Simulation summary

According to Slack's formula on r2SCAN's elastic constants, La3BiO6 [Cmcm] has a phonon thermal conductivity at T = 300 K (Slack model) of 2.27 W m⁻¹ K⁻¹.

At the Slack's formula on r2SCAN's elastic constants level, Ag3VO4 [C2/c] shows a phonon thermal conductivity at T = 300 K (Slack model) of 0.2 W m⁻¹ K⁻¹.

At the Slack's formula on rev-vdW-DF2's elastic constants level, LiBeAs [P4/nmm] shows a phonon thermal conductivity at T = 300 K (Slack model) of 8.61 W m⁻¹ K⁻¹.

At the Slack's formula on r2SCAN's elastic constants level, monoclinic distrontium silicate shows a phonon thermal conductivity at T = 300 K (Slack model) of 3.81 W m⁻¹ K⁻¹.

According to Slack's formula on r2SCAN's elastic constants, MgTiN2 [P2/c] has a phonon thermal conductivity at T = 300 K (Slack model) of 88.26 W m⁻¹ K⁻¹.

According to Slack's formula on r2SCAN+U's elastic constants, Ti2VO5 [C2/c] has a phonon thermal conductivity at T = 300 K (Slack model) of 9.3 W m⁻¹ K⁻¹.

According to Slack's formula on r2SCAN's elastic constants, TlV3O8 [P21/m] has a phonon thermal conductivity at T = 300 K (Slack model) of 0.4 W m⁻¹ K⁻¹.

According to Slack's formula on r2SCAN's elastic constants, ZnIn2SnO6 [Ibca] has a phonon thermal conductivity at T = 300 K (Slack model) of 2.4 W m⁻¹ K⁻¹.

According to Slack's formula on r2SCAN's elastic constants, Cd4MnTe5 [I-4] has a phonon thermal conductivity at T = 300 K (Slack model) of 0.8 W m⁻¹ K⁻¹.

At the Slack's formula on r2SCAN's elastic constants level, Na5BiO5 [C2/m] shows a phonon thermal conductivity at T = 300 K (Slack model) of 7.1 W m⁻¹ K⁻¹.

According to Slack's formula on r2SCAN's elastic constants, Lu2S3 [R-3c] has a phonon thermal conductivity at T = 300 K (Slack model) of 3.3 W m⁻¹ K⁻¹.

According to Slack's formula on r2SCAN's elastic constants, alpha-Al2O3 [R-3c] has a phonon thermal conductivity at T = 300 K (Slack model) of 52.6 W m⁻¹ K⁻¹. In the lab, it shows a thermal conductivity of 30 W/(m K) (300 K).

At the Slack's formula on r2SCAN's elastic constants level, Al2Ge2O7 [C2/c] shows a phonon thermal conductivity at T = 300 K (Slack model) of 7.15 W m⁻¹ K⁻¹.

According to Slack's formula on r2SCAN's elastic constants, chalcopyrite cadmium silicon diarsenide has a phonon thermal conductivity at T = 300 K (Slack model) of 5.3 W m⁻¹ K⁻¹.

According to Slack's formula on r2SCAN's elastic constants, double perovskite Ca2InTaO6 has a phonon thermal conductivity at T = 300 K (Slack model) of 8.17 W m⁻¹ K⁻¹.

According to Slack's formula on r2SCAN's elastic constants, ZnSc2S4 [Fd-3m] has a phonon thermal conductivity at T = 300 K (Slack model) of 4.1 W m⁻¹ K⁻¹.

At the Slack's formula on r2SCAN+rVV10's elastic constants level, rock-salt CaO [Fm-3m] shows a phonon thermal conductivity at T = 300 K (Slack model) of 80.3 W m⁻¹ K⁻¹. When CaO (Fm-3m) is measured, the thermal conductivity is 30 W/(m K) (300 K).

According to Slack's formula on r2SCAN's elastic constants, β-calcium orthosilicate has a phonon thermal conductivity at T = 300 K (Slack model) of 4.85 W m⁻¹ K⁻¹.

At the Slack's formula on r2SCAN+rVV10's elastic constants level, HgAl2S4 [Fd-3m] shows a phonon thermal conductivity at T = 300 K (Slack model) of 2.39 W m⁻¹ K⁻¹.

According to Slack's formula on r2SCAN's elastic constants, hexagonal InGaO3 [P63/mmc] has a phonon thermal conductivity at T = 300 K (Slack model) of 9.2 W m⁻¹ K⁻¹.

According to Slack's formula on r2SCAN's elastic constants, AlTaO4 [Pbcn] has a phonon thermal conductivity at T = 300 K (Slack model) of 14.4 W m⁻¹ K⁻¹. Measurements on AlTaO4 (C2/m) find a thermal conductivity of 3.9 W/(m K) (polycrystal, 94.5% dense, 298 K, laser flash with DSC heat capacity).

At the Slack's formula on r2SCAN's elastic constants level, baddeleyite-type lutetium oxide fluoride shows a phonon thermal conductivity at T = 300 K (Slack model) of 5.02 W m⁻¹ K⁻¹.

At the Slack's formula on r2SCAN's elastic constants level, Li2Si2O5 (LS2) [Ccc2] shows a phonon thermal conductivity at T = 300 K (Slack model) of 8.8 W m⁻¹ K⁻¹.

At the Slack's formula on r2SCAN's elastic constants level, YInS3 [Pnma] shows a phonon thermal conductivity at T = 300 K (Slack model) of 3.0 W m⁻¹ K⁻¹.

At the Slack's formula on r2SCAN+U's elastic constants level, Mg3FeO4 [C2/m] shows a phonon thermal conductivity at T = 300 K (Slack model) of 37.56 W m⁻¹ K⁻¹.

At the Slack's formula on r2SCAN's elastic constants level, MgB4 (magnesium tetraboride) [Pnma] shows a phonon thermal conductivity at T = 300 K (Slack model) of 28.8 W m⁻¹ K⁻¹.

At the Slack's formula on r2SCAN+rVV10's elastic constants level, SrTh2Te5 [I4/mcm] shows a phonon thermal conductivity at T = 300 K (Slack model) of 1.6 W m⁻¹ K⁻¹.

According to Slack's formula on r2SCAN's elastic constants, AgCrSe2 [R3m] has a phonon thermal conductivity at T = 300 K (Slack model) of 3.09 W m⁻¹ K⁻¹. In experiments on it, the thermal conductivity is 0.55 W/(m K) (polycrystal, 295 K, laser flash diffusivity with DSC heat capacity).

At the Slack's formula on r2SCAN+U's elastic constants level, Cu2NiTeO6 [I212121] shows a phonon thermal conductivity at T = 300 K (Slack model) of 2.4 W m⁻¹ K⁻¹.

At the Slack's formula on r2SCAN+U's elastic constants level, MgMn3Cr8O16 [P-4m2] shows a phonon thermal conductivity at T = 300 K (Slack model) of 3.5 W m⁻¹ K⁻¹.

According to Slack's formula on r2SCAN's elastic constants, Al8SbAs7 [F-43m] has a phonon thermal conductivity at T = 300 K (Slack model) of 6.5 W m⁻¹ K⁻¹.

At the Slack's formula on r2SCAN+rVV10's elastic constants level, ZnPt3O6 [Cmmm] shows a phonon thermal conductivity at T = 300 K (Slack model) of 3.4 W m⁻¹ K⁻¹.